Ta₄CoSi(101) [No. 124], film thickness 5.8 Å
functional: GGA-PBEsol
work function: 4.3 eV

Ni₄AuAl₃ [No. 123], Zn-on-Al substitution (Zn_Al) (site 1 of 3), substituted fraction x = 1/12
functional: GGA-PBEsol
substitution energy: 0.8 eV

Ru₃RhAl₄ [No. 123], Sn-on-Al substitution (Sn_Al) (next to 4 Rh and 4 Ru), substituted fraction x = 1/16
functional: HSE06
substitution energy: 1.2 eV

VMnAl₂ [No. 123], neutral interstitial He atom (Heᵢ), 32-atom supercell
functional: r2SCAN+rVV10
remark: doubtful
density of states within about 0.4 eV of the Fermi level: 0.487 states/eV per atom
spin polarisation near the Fermi level: -11.59 %
net spin moment of the cell: 24.07 μB
largest spin moment on one atom: 3.065 μB

stibnite Sb2S3 [Pnma]
functional: r2SCAN+D3(BJ)
lattice constant a: 11.43 Å
lattice constant b: 3.833 Å
lattice constant c: 11.16 Å
experiment: a = 11.311, b = 3.836, c = 11.229 Å (diffraction, on the paper's own axes)

Zr₄FeCu₃(110) [No. 123], film thickness 6.8 Å
functional: r²SCAN
remark: doubtful
surface energy: 1.8 J/m2

NaCl-type SnSe
functional: r²SCAN
lattice constant a: 6.009 Å
density: 6.052 g/cm³
mean distance to the nearest neighbour: 3.005 Å
mean distance from Se to its 6 nearest neighbours: 3.005 Å
experiment: a = 5.99 Å (NaCl type, 298 K); SnSe (Pnma): density = 6.17 g/cm³ (273 K)

V₂Se [No. 129]
functional: PBEsol+DMFT
largest lasting moment of a d shell in the paramagnet: 0.279 μB
largest instantaneous moment of a d shell: 1.922 μB

BaSr₃CaZn [No. 139]
functional: GGA-PBEsol
formation energy: 0.0 eV/atom

LaCu₂GeSi [No. 107], As-on-Si substitution (As_Si), substituted fraction x = 1/5
functional: r²SCAN
density of states within about 0.4 eV of the Fermi level: 0.237 states/eV per atom

AlB2-type TiB₂ [No. 191], Cl-on-B substitution (Cl_B), substituted fraction x = 1/16
functional: GGA-PBEsol
substitution energy: 8.0 eV

SrY2S3 [P-3m1], (11-20) surface, 7.9 Å film
functional: r²SCAN
work function: 2.3 eV

Na₂In₂SiS₆ [No. 9], Se-on-S substitution (Se_S) (site 1 of 6), substituted fraction x = 1/24
functional: LDA
remark: doubtful: it includes the strain energy of another functional's geometry
substitution energy: 0.4 eV

RbTlI₂(101̄0) [No. 166], film thickness 5.8 Å
functional: HLE16
remark: doubtful: a label or description may not fit the structure that was computed
electron affinity: 2.9 eV

Ga₈TeSe₃S₄ [No. 1], P-on-Se substitution (P_Se) (site 2 of 3), substituted fraction x = 1/6
functional: HSE06+D3(BJ)
remark: doubtful: it includes the strain energy of another functional's geometry
substitution energy: 1.9 eV

Y2HfN3 [P-3m1], Ta substituting for Hf, 1 in 4
functional: HSE06
substitution energy: 1.9 eV

YNi₃Si₂ [No. 194], neutral Y vacancy defect (Vac_Y), 36-atom host supercell, chemical potentials taken from the elemental phases
functional: GGA-PBEsol
formation energy: 4.8 eV

Na2TlAs [P21/m], (010) surface, 11.3 Å film
functional: optB86b-vdW
remark: doubtful: it includes the strain energy of another functional's geometry
surface energy: 0.5 J/m2

LuInO₃(001) [No. 62], film thickness 10.8 Å
functional: vdW-DF2
remark: doubtful: it includes the strain energy of another functional's geometry
surface energy: 1.3 J/m2

Sr₂AlNbO₆ [No. 225], Ir-on-Al substitution (Ir_Al), substituted fraction x = 1/4
functional: HSE06
computed widest gap near the Fermi level: 3.223 eV
computed gap between filled and empty levels: 3.223 eV

2H-MoSe₂, vanadium-on-Mo substitution, 25% V doping
functional: PBEsol+DMFT
largest lasting moment of a d shell in the paramagnet: 0.567 μB
largest instantaneous moment of a d shell: 1.859 μB

CuGeAsTe [R3m], neutral As interstitial, 28-atom cell, from the pure elements
functional: r2SCAN-L
remark: doubtful: it includes the strain energy of another functional's geometry
formation energy: 2.0 eV

Cd₃SnSe₄ [No. 121], Li-on-Sn substitution (Li_Sn), substituted fraction x = 1/4
functional: HSE06
computed gap between filled and empty levels: 0.000 eV

Sc₅BiSe₄ [No. 71], neutral Sc vacancy defect (Vac_Sc) (site 2 of 3), 30-atom host supercell, chemical potentials taken from the elemental phases
functional: SevenNet-0 (machine-learned potential)
formation energy: 0.7 eV